revPBE predicts that Al(C) in cubic SiC2N4 [Pn-3m, no. 224] (1 in every 8 substituted) has a calculated widest gap near the Fermi level of 3.137 eV and a calculated gap between filled and empty levels of 0.000 eV. HSE gives a neutral Zr-on-Ti antisite in Ba2ZrTiO6 [Pmm2] (40-atom cell) a calculated widest gap near the Fermi level of 4.008 eV and a calculated gap between filled and empty levels of 4.008 eV. Measurements on undoped Ba2ZrTiO6 (alloy, Pm-3m) find a band gap of 3.3 eV (diffuse reflectance).